r2SCAN+rVV10 predicts that RuSn2 [I4/mcm] has a volume of 19.4 Å³ per atom. As measured, it has a volume of 19.37 Å³/atom (diffraction).
HSE06 predicts that Cu4MgS3 [P-43m] has a net moment of 0.06 μB per atom.